- SrCa3Mg6Ga2 (R3m): PET-OMat-S (machine-learned potential) (remark: without LO-TO splitting) highest phonon wavenumber at q = 0 (without LO–TO splitting) 309 cm⁻¹
- V$_{4}$Ti$_{2}$CN$_{5}$ (P3m1, trigonal), at the lattice parameters of Ti$_{2}$W$_{4}$CN$_{5}$: r²SCAN average DOS within approximately ±0.4 eV of the Fermi level 0.355 states/eV per atom, electron spin polarization in an energy window around E$_{F}$ -13.53 %, maximum spin magnetic moment on a single atom 0.703 μ_B
- SnCaAg$_{2}$Cl$_{6}$ (R3, rhombohedral): vdW-DF3-opt2 volume per atom 26.0 Å3/atom
- anti-CdI2-type dititanium oxide (P-3m1, trigonal), +1% uniaxial strain parallel to [1-100]: HISS average DOS within approximately ±0.2 eV of the Fermi level 0.229 states/eV per atom, average band velocity magnitude at E$_{F}$ 5.502 10⁵ m/s, E$_{strain}$ 1.165 meV atom⁻¹, uniaxial tensile stress (negative in compression) 3.286 GPa
- C15 V$_{2}$Ta (Fd-3m, cubic): PET-OMAD-S (machine-learned potential) longitudinal sound velocity v$_{l}$ (polycrystalline) 4.762 km/s, shear sound speed (polycrystalline) 2.127 km/s, θ$_{D}$ from the mean sound velocity 292.4 K; vs lab value: Debye temperature = 295 K (polycrystal, from elastic constants, resonant ultrasound spectroscopy)
- calcium pyrovanadate (Ca$_{2}$V$_{2}$O$_{7}$) (C2/m, monoclinic): PBEsol θ$_{D}$ from the mean sound velocity 429.2 K
- MgSrRb$_{2}$Sb$_{2}$ (P-4m2, tetragonal): PET-OMAD-S (machine-learned potential) bulk elastic modulus 19 GPa
- Cs2ZrCl4Br2 (C2/m): HSE06 (remark: doubtful) effective mass of electrons 2.30 m_e